[GFN1-xTB (tight binding)] ordered W0.5Mo0.5S2 in #187 (remark: doubtful: it relaxed to a cell whose proportions differ from the given one's by over 8%): computed maximum bandgap in the neighbourhood of the Fermi energy = 0.932 eV, computed E_LUMO − E_HOMO = 0.932 eV; vs measured: W0.5Mo0.5S2 (alloy, P63/mmc): band gap = 1.4 eV (photoluminescence at ambient conditions)
[DFT-r2SCAN] Hf4N5 in #87, neutral N-site vacancy (V_N) (5-fold site), 36-site supercell: average DOS within approximately ±0.4 eV of the Fermi level = 0.203 states/eV per atom
[DFT-r2SCAN] ordered Ga0.375Al0.625P0.625As0.375 in #8, Si replacing Al (Si_Al) (site 2 of 5), 5% Si doping: lattice parameter a = 25.65 angstrom, unit-cell edge length b = 3.912 angstrom, lattice constant c = 6.787 angstrom, mean dopant-site bond length (CN = 4) = 2.320 angstrom, change in average atomic volume = -0.528 %
[DFT-PBEsol] ordered Mg0.2Cd0.8Te in #160, As replacing Te (As_Te) (site 5 of 5), site fraction 1/20: substitution energy E_sub = 1.57 eV